Simulation summary

Compound & Symmetry & Theory & Cell volume per atom [A^3/atom] & expt. \\
\hline
triclinic Bi$_2$BrCl$_5$ & P1 & PBE & 41.5 & - \\
orthorhombic Ni$_6$CuBe$_2$ & Immm & r2SCAN & 10.0 & - \\
K3Mg2F7 & I4/mmm & r2SCAN & 13.8 & - \\
orthorhombic Gd$_2$Ni$_2$In & Cmmm & r2SCAN & 20.7 & - \\
BaTa2O6 & C2/m & PBE & 16.1 & - \\
hexagonal BaSrO$_2$ & P-6m2 & HSEsol & 18.0 & - \\
CaFeF6 & Cc & r2SCAN+U & 13.8 & - \\
BiCmBr6 & P21/m & r2SCAN+rVV10 & 29.5 & - \\
rhombohedral KFe$_3$O$_5$ & R32 & PBE+U & 12.1 & - \\
cubic Ca$_3$Bi & Pm-3m & PBE & 33.4 & - \\
cubic GdHfIr$_2$ & Fm-3m & r2SCAN & 18.9 & - \\
Sr2BiRuO6 & C2/m & r2SCAN & 14.3 & - \\
Cs2Pd2Se5 & Fmmm & HSEsol & 28.7 & - \\
β-NaBH$_4$ & P4$_2$/nmc & HSE06 & 9.2 & - \\
tetragonal VFe & P4mm & r2SCAN & 12.7 & VFe (Pm-3m): volume = 12.32 Å³/atom (diffraction) \\
CeBi2O4Se & P4/mmm & r2SCAN+rVV10 & 16.5 & - \\